DFT results

As measured, unstrained TiPO4 (Cmcm) has a volume of 11.09 Å³/atom (diffraction). TiPO4 [Cmcm] (+1% biaxial strain in the (010) plane) was studied in GGA-PBEsol, where its volume equals 11 Å³ per atom.

TaNb2P3 [No. 43] was studied in BLYP, where its volume equals 17 Å³ per atom.

VWCN [R3m] was studied in GGA-PBEsol, where its volume equals 10 Å³ per atom.

GeZnO2 [P4mm] was studied in rev-vdW-DF2, where its volume equals 15 Å³ per atom.

Within GGA-PBEsol, Ca2Y2CP2 [No. 187] is found to have a volume of 24 Å³ per atom.

Within GGA-PBE, CoNi4Si10 [R-3m] is found to have a volume of 13 Å³ per atom.

Within PBE+D3(BJ), In2GaSeS3 [No. 156] (pressure: 1.5 GPa) is found to have a volume of 24 Å³ per atom.

In experiments on CuS (P63/mmc), the volume is 16.96 Å³/atom (295 K, diffraction). Within GGA-PBE, copper monosulfide (CuS) [No. 216] is found to have a volume of 18 Å³ per atom.

Sn2SbAuSe5 [No. 156] was studied in PET-OMAD-S (machine-learned potential), where its volume equals 24 Å³ per atom.

Within r²SCAN, TiTaO4 [No. 109] is found to have a volume of 11 Å³ per atom.

Within LDA, In4Al2B2Sb3As5 [No. 6] is found to have a volume of 24 Å³ per atom.

Within rev-vdW-DF2, tungsten trisulfide (WS3) [No. 129] (pressure: 3 GPa) is found to have a volume of 26 Å³ per atom.

In experiments on Sn (I41/amd), the volume is 27.05 Å³/atom (diffraction). tin (Sn) [No. 221] was studied in LAK, where its volume equals 32 Å³ per atom.

CdAl2SnO6 [No. 164] was studied in PBE+D3(BJ), where its volume equals 12 Å³ per atom.

WSiGe [P3212] was studied in r²SCAN, where its volume equals 14 Å³ per atom.

Measurements on C (Fd-3m) find a volume of 5.67 Å³/atom (293 K, diffraction). C [Fd-3m] was studied in RPBE, where its volume equals 6 Å³ per atom.